Calculated properties

1. Li2PtF6 (P42/mnm), (100) surface, 9.3 Å film: HSE06 hybrid DFT calculated minimum direct band gap 1.069 eV
2. Cs2GeCl4Br2 (I4/mmm), (101) surface, 11.9 Å film: HSE06 hybrid DFT calculated minimum direct band gap 3.182 eV
3. Ga2SSeTe (Cc), (010) surface, 10.3 Å film: DFT-LDA calculated minimum direct band gap 0.895 eV
4. ThNAt (P4/nmm), sheet, 2 layers: rVV10 calculated minimum direct band gap 2.515 eV
5. monoclinic SnRbCl₂I (P2₁/m, no. 11), (001) surface, 8.2 Å thick film: r2SCAN meta-GGA (remark: doubtful: the cell's symmetry or starting geometry may have kept it from a lower structure) calculated minimum direct band gap 2.606 eV
6. tetragonal PdRb₂H₂ (I4/mmm, no. 139), (001) surface, 12.7 Å thick film: HSE06 hybrid DFT calculated minimum direct band gap 2.073 eV
7. PBr5 (Pbcm), (010) surface, 8.8 Å film: HSE06 hybrid DFT calculated minimum direct band gap 2.819 eV
8. ScAl5N6 (P31m): GW (G0W0@r²SCAN) calculated minimum direct band gap 5.577 eV
9. monoclinic ordered In₀.₅Ga₀.₅S (P2₁/m, no. 11), (010) surface, 11.0 Å thick film: r2SCAN meta-GGA calculated minimum direct band gap 1.823 eV
10. orthorhombic In₂Sr₃P₄ (Pnnm, no. 58), (001) surface, 4.3 Å thick film: r²SCAN+D4 calculated minimum direct band gap 1.227 eV
11. Mg3SSe2 (Immm): HSEsol calculated minimum direct band gap 2.839 eV
12. tetragonal Fr₄OCl₂ (I4/mmm, no. 139): HISS calculated minimum direct band gap 1.726 eV
13. rhombohedral TlRbI₂ (R3̄m, no. 166), (101̄0) surface, 4.3 Å thick film: r2SCAN meta-GGA calculated minimum direct band gap 2.141 eV
14. Sr2ScNbO6 (P21/c), (010) surface, 11.4 Å film: HSE06 hybrid DFT calculated minimum direct band gap 4.484 eV
15. trigonal Zn₂MgO₃ (P3̄m1, no. 164), (112̄0) surface, 7.5 Å thick film: HISS calculated minimum direct band gap 2.918 eV; vs expt.: Zn2MgO3 (alloy, P63mc): band gap 3.99 eV (film, optical transmission)
16. rhombohedral Al₃GaBAs₅ (R3m, no. 160), (112̄0) surface, 3.9 Å thick film: HSE06 hybrid DFT calculated minimum direct band gap 2.401 eV
17. monoclinic SnPb₄Se₂Te₃ (Cm, no. 8), (010) surface, 4.4 Å thick film: HSEsol calculated minimum direct band gap 1.796 eV
18. Hf4S5SeTe2 (Pm), sheet, 2 layers: r²SCAN+D3(BJ) calculated minimum direct band gap 0.322 eV
19. orthorhombic Zn₄CdS₂Se₃ (Imm2, no. 44), (100) surface, 7.9 Å thick film: r²SCAN+D3(BJ)-ATM calculated minimum direct band gap 2.311 eV
20. Cs2SnBr4I2 (I4/mmm), (100) surface, 11.9 Å film: HISS calculated minimum direct band gap 2.552 eV; vs expt.: Cs2SnBr4I2 (alloy, Fm-3m): band gap 1.63 eV (film, from diffuse reflectance spectra)
21. ScSr₂SbO₆, (010) surface slab, approximately 11 Å thick, with S on the outermost O sites: HISS+SOC calculated minimum direct band gap 2.612 eV
22. Tl2Cu2ZrS4 (C2/m): HSE06 hybrid DFT calculated minimum direct band gap 1.199 eV
23. orthorhombic CaCs₂ClI₃ (Immm, no. 71): HSE06 hybrid DFT calculated minimum direct band gap 5.091 eV
24. tetragonal HgAg₂SiSe₄ (I4̄2m, no. 121): HSE06 hybrid DFT calculated minimum direct band gap 0.989 eV